Computed values

formula	symmetry	case	measured	theory	result
A15 Cr₃Rh	-	ε_biax = -1% in the (001) plane	-	r²SCAN-L	density of states within about 0.2 eV of the Fermi level 1.627 states/eV per atom; energy relative to the unstrained cell 3.759 meV/atom; mean in-plane stress, positive in tension -5.018 GPa
HfRhCoGa	F4̄3m	+2.4% shear, axes [110] and [001]	-	PBEsol	mean distance to the nearest neighbour 2.615 Å; shortest distance from Hf to its first shell of neighbours 2.630 Å; longest distance from Hf to its first shell of neighbours 2.675 Å
Hg₃Bi₂S₂Cl₈	C2/m	ε_biax = +1.6% in the (100) plane	unstrained Hg3Bi2S2Cl8 (C2/m): volume 26.40 Å³/atom (293 K, diffraction)	PET-MAD-S 1.6+D3(BJ) (machine-learned potential)	volume 27.2 Å³/atom
B2 VRu	Pm-3m	at 4 GPa	VRu (CsCl type, Pm-3m) at ambient pressure: band gap 0 eV (a metal, no gap)	vdW-DF-cx	theoretical band gap 0.00 eV
FeCo₂Rh	Pnma	-	-	PBEsol	density of states within about 0.4 eV of the Fermi level 1.547 states/eV per atom; spin polarisation near the Fermi level -0.84 %; largest spin moment on one atom 2.494 μB; energy relative to the I-4m2 structure 16.96 meV/atom
Hf₃Co₂Ga₃	P6̄2m	-	-	r²SCAN	density 11.11 g/cm³; mean distance to the nearest neighbour 2.619 Å; lattice constant a 6.782 Å; lattice constant c 3.236 Å; mean distance from the Hf site to its 12 nearest neighbours 2.864 Å
C₂H₄N₂O₂	P2₁/c	-	-	HISS+SOC	theoretical smallest direct gap 5.490 eV; hole mass (harmonic mean over directions) 2.449 m_e
V4ZrS10	P-3m1	-	-	rev-vdW-DF2	volume 17.8 Å³/atom